Computed values

Task: estimate the DD-RSH-CAM result for GaAlS3 (Cmc21).
Answer: computed widest gap near the Fermi level 3.970 eV and computed gap between filled and empty levels 3.970 eV

Q: What does ωB97X give for a neutral S-on-Sn antisite (next to 3 S and 3 Se) in Sn2Ge2S3Se5 (P3m1) (36-atom cell)?
A: The computed widest gap near the Fermi level is 4.763 eV and the computed gap between filled and empty levels is 4.763 eV.

Q: What does r²SCAN0 give for Pt substituting for Ge in α-quartz GeO2 (P3121) (1 in 9)?
A: The computed widest gap near the Fermi level is 3.263 eV, the computed gap between filled and empty levels is 3.263 eV, the net spin moment of the cell is 2 μB and the largest spin moment on one atom is 0.838 μB.
In the lab, undoped GeO2 (hexagonal, quartz type, P3121) shows a band gap of 6.6 eV.

Q: What does DFT-r2SCAN give for F$_{Cl}$ in a sheet of ZrSe$_2$Cl$_2$ (8.33% F doping)?
A: The computed widest gap near the Fermi level is 1.770 eV and the computed gap between filled and empty levels is 1.770 eV.

Q: What does DFT-HSE06 give for P$_{S}$ (next to 4 Sc) in tetragonal Sc$_5$AgS$_8$ (#119) (substituted fraction x = 1/16)?
A: The computed widest gap near the Fermi level is 1.944 eV and the computed gap between filled and empty levels is 0.000 eV.

Q: What does DFT-HSE06 give for neutral Cu$_{i}$ in trigonal NaSnGaF$_6$ (#149) (periodic cell with 27 atoms)?
A: The computed widest gap near the Fermi level is 2.253 eV, the computed gap between filled and empty levels is 2.253 eV, the net spin moment of the cell is 1 μB and the largest spin moment on one atom is 0.492 μB.

Q: What does rVV10 give for monoclinic C$_2$NH$_8$Br (#11)?
A: The computed widest gap near the Fermi level is 4.616 eV and the computed gap between filled and empty levels is 4.616 eV.

Q: What does GW (G₀W₀@r²SCAN) give for neutral Sc$_{Ga}$ (site 2 of 2) in tetragonal Sc$_3$Ga$_3$Al$_2$N$_8$ (#81) (periodic cell with 32 atoms)?
A: The computed widest gap near the Fermi level is 4.240 eV and the computed gap between filled and empty levels is 4.240 eV.

Q: What does DFT-HSE06 give for Sn$_{Si}$ in monoclinic Be$_2$Si$_2$P$_3$As (#5) (substituted fraction x = 1/16)?
A: The computed widest gap near the Fermi level is 1.635 eV and the computed gap between filled and empty levels is 1.635 eV.

Task: estimate the DFT-HSE06 result for monoclinic In$_2$Ga$_5$PAs$_6$ (#8).
Answer: computed widest gap near the Fermi level 0.747 eV and computed gap between filled and empty levels 0.747 eV

Q: What does EV93 give for I substituting for Se (site 1 of 3) in Ge2SSe3 (Cm) (1 in 18)?
A: The computed widest gap near the Fermi level is 1.117 eV and the computed gap between filled and empty levels is 0.000 eV.

Task: estimate the DFT-PBEsol result for P$_{O}$ in wurtzite BeO (#186) (4.17% P doping).
Answer: computed widest gap near the Fermi level 4.601 eV and computed gap between filled and empty levels 0.000 eV
In experiments on undoped BeO (wurtzite, P63mc), the band gap is 10.6 eV.

Task: estimate the DFT-PBEsol result for cubic Fr$_2$TlAlF$_6$ (#225).
Answer: computed widest gap near the Fermi level 5.412 eV and computed gap between filled and empty levels 5.412 eV

Q: What does DFT-HSE06 give for N$_{O}$ (site 3 of 5) in monoclinic Lu$_2$TiSiO$_7$ (#8) (substituted fraction x = 1/21)?
A: The computed widest gap near the Fermi level is 2.510 eV, the computed gap between filled and empty levels is 2.449 eV, the net spin moment of the cell is 1 μB and the largest spin moment on one atom is 0.566 μB.

Q: What does HSE12s give for a sheet of Ca2MnI6?
A: The computed widest gap near the Fermi level is 4.708 eV, the computed gap between filled and empty levels is 4.708 eV and the largest spin moment on one atom is 4.619 μB.

Task: estimate the DFT-HSE06 result for neutral Li$_{i}$ in orthorhombic GeSi$_{11}$ (#21) (periodic cell with 24 atoms).
Answer: computed widest gap near the Fermi level 1.033 eV and computed gap between filled and empty levels 0.000 eV